First-principles data

| crystal | symmetry | system | method | remark | volume per atom [Å^3/atom] | experimental value |
|---|---|---|---|---|---|---|
| Mo3S4Se2 | P3m1, trigonal | - | r2SCAN+rVV10 | - | 18.7 | - |
| Al4Ni3Fe | P4/mmm, tetragonal | - | SOGGA | - | 11.6 | - |
| CdI2-type SnSe2 | - | - | rVV10 | - | 27.0 | volume 25.64 Å³/atom (diffraction) |
| ZrSrP2O8 | C2/m, monoclinic | - | MACE-MPA-0 (machine-learned potential) | - | 14.7 | - |
| Zr3HfO8 | I-42m | - | r2SCAN meta-GGA | - | 11.2 | - |
| Cu6BSn2 | Fm-3m | - | GAM | - | 14.2 | - |
| Ga6AsP3Sb2 | P1, triclinic | - | r2SCAN meta-GGA | - | 23.2 | - |
| rock salt ZrN | - | - | PET-OMAD-S (machine-learned potential) | - | 11.8 | volume 11.99 Å³/atom (diffraction) |
| ZnAu2SiS4 | Pmn2_1, orthorhombic | - | PET-OMat-S+D3(BJ) (machine-learned potential) | - | 20.2 | - |
| SnGa3Ba | I4mm, tetragonal | - | PET-OMAD-S (machine-learned potential) | - | 24.3 | - |
| Ga4NAs2Sb | I-4 | - | HSE06 hybrid DFT | - | 20.6 | - |
| PbGe2Br6 | C2/m, monoclinic | - | r2SCAN meta-GGA | doubtful: two programs disagree under PBEsol | 47.5 | - |
| Zn4Cd3Se7 | R3m, rhombohedral | +2% biaxial strain in the (0001) plane | Stillinger-Weber (force field) | - | 25.4 | - |
| FrPdH | Cmcm | - | HSE06 hybrid DFT | - | 28.4 | - |
| NbB2 | I41/amd | - | vdW-DF3-opt2 | - | 9.2 | - |
| In3PtPd2 | P-3m1, trigonal | - | r2SCAN meta-GGA | - | 17.6 | - |
| ordered In0.2Ga0.6Al0.2As0.4Sb0.6 | Cm, monoclinic | - | HSE06 hybrid DFT | - | 27.5 | - |
| Sn3Ge4C3 | Cm, monoclinic | - | SG4 | - | 17.5 | - |
| Ga3NP2 | Imm2, orthorhombic | -0.8% biaxial strain in the (001) plane | MS-PBEl | - | 17.0 | - |
| BaGeF | R-3m | - | HSE06 hybrid DFT | - | 24.0 | - |
| ThLi2Rb2O4 | C2/m, monoclinic | +0.75% biaxial strain in the (010) plane | MACE-MPA-0 (machine-learned potential) | - | 17.0 | - |
| InSe | C2/m, monoclinic | -4.5% uniaxial strain along [001] | HSE06+D3 | - | 27.3 | - |
| ZnS | P3m1 | - | Stillinger-Weber (force field) | - | 19.8 | ZnS (8-layer polytype, P63mc): volume 19.71 Å³/atom (diffraction) |
| Pd2LaMg | P4/mmm, tetragonal | - | WC | - | 19.7 | - |